PtS2 [P-3m1], sheet, 1 layer | HSE03 | calculated band gap 2.54 eV [observed: PtS2 (1T layered, P-3m1): band gap = 1.03 eV (few layers, film, 3.8 nm, 77 K, STS)]
magnesium tin oxide (MgSn₃O₄) [Amm2, no. 38] | PBE0 | calculated band gap 2.47 eV
intermetallic Y₂PtPdBi₂(112̄0) [R3m, no. 160], film thickness 9.4 Å | DFT (PBE) | calculated band gap 0.00 eV
α-germanium monotelluride(112̄0), film thickness 8.4 Å | DFT (r2SCAN) | calculated band gap 0.85 eV [observed: bulk GeTe (R3m): optical gap = 0.8 eV (crystalline, approximate absorption edge, probably Burstein-shifted above the true gap)]